DFT results

We ran r2SCAN on Zr$_{3}$O (space group #12) and found that its V/N is 17.9 Å³ per atom. Experimentally, Zr3O (R-3c) has a volume of 17.83 Å³/atom (diffraction).